Computed values

| crystal | symmetry | system | observed | method | remark | result |
|---|---|---|---|---|---|---|
| greenockite (CdS) | - | -1% biaxial strain parallel to (10-10) | CdS (F-43m): highest zone-centre phonon 246 cm⁻¹ (film, 4.1 nm, 100 K, in situ resonant Raman) | vdW-DF-cx | without LO-TO splitting | top zone-centre optical mode 299 cm^-1 |
| Mo4S3Se4Te | Pm | +0.5% uniaxial strain along [010] | - | GFN1-xTB (tight binding) | doubtful: it relaxed to a cell whose proportions differ from the given one's by over 8% | E_strain 0.178 meV per atom; σ (uniaxial, tension positive) 0.609 GPa |
| α-cristobalite SiO2 | - | - | a = 4.97, c = 6.93 Å (α-cristobalite, 298 K), density 2.3 g/cm³ (cristobalite, listed as specific gravity) | DFT-LDA | - | unit cell dimension a 4.928 angstrom; c-axis length 6.837 angstrom; crystallographic density D_x 2.404 g/cm^3; average nearest-neighbor distance ⟨d_NN⟩ 1.610 angstrom; minimum first-shell distance around O 1.610 angstrom; first-shell O bond distance (max.) 1.611 angstrom |
| GaAlPSb | Pm | - | - | PBE0 | - | calculated direct gap E_g,dir 1.556 eV |
| Na3ClI2 | P-3m1 | +1.5% biaxial strain in the (0001) plane | - | PBE+D3 | - | E_strain 1.199 meV per atom; mean in-plane stress (negative in compression) 0.483 GPa |
| BaAl4 | I4/mmm | - | a = 4.566, c = 11.278 Å (body-centred tetragonal BaAl4 type), density 3.54 g/cm³ (X-ray density) | DFT-LDA | - | unit cell dimension a 4.477 angstrom; c-axis length 11.18 angstrom; crystallographic density D_x 3.635 g/cm^3; average nearest-neighbor distance ⟨d_NN⟩ 2.815 angstrom; minimum first-shell distance around Ba 3.431 angstrom; first-shell Ba bond distance (max.) 3.581 angstrom |
| Zn2HfSnO6 | R3 | uniaxially strained by +1% along [11-20], zero transverse strain | - | WC | - | calculated direct gap E_g,dir 2.506 eV |
| RuPt2NiGe4 | Pm | - | - | GGA-PBE | - | DOS within ~0.2 eV of E_F 0.366 states/eV per atom |